Calculated properties

With PBE, we obtain for K2SeO3 [P63] a magnetic moment of 0.00 Bohr magnetons per atom.
Calculations on Ni6Ga2C [Fm-3m] with r2SCAN+rVV10 yield a crystallographic density D$_{x}$ of 8.82 g/cm3, an energy relative to competing phases of 16 meV per atom, an energy of cohesion of 5.04 eV per atom and a DOS at E$_{F}$ of 0.75 per eV per atom.
With r2SCAN+rVV10, we obtain for Co$_{2}$O$_{2}$(SO$_{4}$)·3H$_{2}$O [I4$_{1}$] (non-spin-polarized) a crystallographic density D$_{x}$ of 3.41 g/cm3 and an energy of cohesion of 4.13 eV per atom.
Calculations on NaAu2Al2 [I4/mmm] with r2SCAN yield a cell volume per atom of 20.7 Å³/atom.
Calculations on PbCs$_{4}$O$_{4}$ [Cmcm] with r2SCAN yield a calculated min. direct gap of 2.34 eV.
With PBE, we obtain for U$_{3}$CaK$_{4}$O$_{12}$ [Im$\bar{3}$m] an enthalpy of formation of -2.84 eV per atom.
With r2SCAN, we obtain for ThCr2Si2-type Ni$_{2}$KSe$_{2}$ a magnetic moment of 0.47 Bohr magnetons per atom.
With G₀W₀@HSE06, we obtain for CrLiSe$_{2}$ [P$\bar{3}$m1] a minimum spin-conserving direct band gap (HSE06+G0W0) of 2.51 eV, an exchange splitting of the conduction band minimum from G0W0 on top of HSE06 of 0.59 eV, an E$_{g}$ (G0W0/HSE06) of 1.98 eV and a VBM spin splitting (G0W0, HSE06 starting point) of 0.16 eV.
With HSE06, we obtain for Cs$_{4}$Sb$_{2}$O$_{5}$ [Cm] a calculated min. direct gap of 3.81 eV.
With r2SCAN+rVV10, we obtain for ZnBaSi$_{2}$Te$_{6}$ [P1] an enthalpy of formation of -0.58 eV per atom.
Calculations on Hg$_{2}$AcNa [Fm$\bar{3}$m] (non-spin-polarized) with r2SCAN yield a calculated bandgap energy of 0.00 eV.
Calculations on PbNiO3 [Pnma] with r2SCAN+U yield an enthalpy of formation of -1.13 eV per atom.
Calculations on Zn$_{4}$Nd$_{2}$Sb$_{2}$As$_{3}$ [R$\bar{3}$m] with r2SCAN (remark: 4f moments left out) yield a magnetic moment of 0.00 Bohr magnetons per atom.
Calculations on Sc(HF2)F2 [R3] with r2SCAN yield a crystallographic density D$_{x}$ of 1.90 g/cm3 and an energy of cohesion of 5.00 eV per atom.
In the lab, Ag3PO4 (P-43n) shows a volume of 13.68 Å³/atom (diffraction). Calculations on Ag$_{3}$PO$_{4}$ (silver phosphate) [Pmn2$_{1}$] with r2SCAN yield a cell volume per atom of 14.1 Å³/atom.
With HSE06, we obtain for MgCN$_{2}$ (magnesium cyanamide) [R$\bar{3}$m] a magnetic moment of 0.00 Bohr magnetons per atom.
In experiments on CaSO4 (anhydrite, Cmcm), the formation enthalpy is -1434.5 kJ/mol (298 K). With r2SCAN, we obtain for CaSO4 [I41/amd] an enthalpy of formation of -2.38 eV per atom.
With r2SCAN, we obtain for EuCa$_{2}$SbN [P4/mmm] a site magnetic moment (max.) of 6.63 μB, a magnetization of 0.68 T, an absolute spin polarisation at the Fermi level of 86 % and a lowest energy among non-FM spin configurations, referenced to FM of 5.5 meV per magnetic atom.
Calculations on SnCoY [Pnma] (non-spin-polarized) with r2SCAN yield a cell volume per atom of 20.1 Å³/atom.
With PBE, we obtain for Co$_{5}$H$_{3}$ [C2/m] a magnetic moment of 0.84 Bohr magnetons per atom.
Calculations on BiAgRb$_{2}$ [Cmcm] with r2SCAN yield a cell volume per atom of 39.8 Å³/atom.
Calculations on ScCrO$_{3}$ (scandium chromite) [R$\bar{3}$] with HSE06 yield a calculated bandgap energy of 4.78 eV.
With r2SCAN, we obtain for Ba2EuAsO6 [Fm-3m] a magnetic moment of 0.60 Bohr magnetons per atom.
With PBE, we obtain for Zn$_{2}$Pt$_{3}$Cr [P4/mmm] a site magnetic moment (max.) of 2.53 μB, a magnetization of 0.00 T, an absolute spin polarisation at the Fermi level of 0.0 % and a lowest energy among non-FM spin configurations, referenced to FM of -373 meV per magnetic atom.